Simulation summary

## ferroelectric orthorhombic ZrO₂, +2% equibiaxial strain in (100)
PBE results
static permittivity: 33.0
experiment: unstrained ZrO2 (phase not stated): static permittivity = 24

## ordered ZnSe₀.₂₅S₀.₇₅ (P4̄3m), P = 15 GPa
PBEsol results
static permittivity: 8.1

## cubic SrF₂, -0.75% equibiaxial strain in (001)
PBEsol results
static permittivity: 6.9
experiment: unstrained SrF2 (fluorite, Fm-3m): static permittivity = 6.5 (298 K)

## LiAsF₆ (R3̄), [112̄0], [11̄00] shear strain component = +3.38%
PBEsol results
static permittivity: 5.8

## ordered AlSe₀.₅S₀.₅ (P6̄m2)
PBE+D3(BJ) results
static permittivity: 8.3

## HfO2 (Pca21), -1% uniaxial strain along [100]
PBEsol results
static permittivity: 21.1
experiment: HfO2 (orthorhombic ferroelectric, Pca21): static permittivity = 30 (approximate value, polycrystalline film)

## wurtzite AlSb (P63mc)
PBE results
remark: doubtful
static permittivity: 13.1
experiment: AlSb (F-43m): static permittivity = 11 (300 K)

## ScGa2AlN4 (P-42m), at 16 GPa
PBEsol results
static permittivity: 10.0

## AlN (F-43m), -2% biaxial strain in the (111) plane
PBE results
static permittivity: 8.3
experiment: AlN (F-43m): static permittivity = 8.07 (film, from the ellipsometric dielectric function)

## phenacite-type Ge₃N₄, +1% equibiaxial strain in (0001)
PBE results
static permittivity: 10.3
experiment: Ge3N4 (phase not stated): static permittivity = 6.5 (film)

## 8H-SiC (P6₃mc), +2% equibiaxial strain in (0001)
PBEsol results
static permittivity: 10.8
experiment: unstrained SiC (α, P63mc): static permittivity = 9.7 (static (0 Hz))

## HfSiO4 (Cmmm), +1.2% biaxial strain in the (100) plane
PBE results
static permittivity: 35.9
experiment: unstrained HfSiO4 (I41/amd): static permittivity = 9.71 (powder, LCR meter at 1 MHz)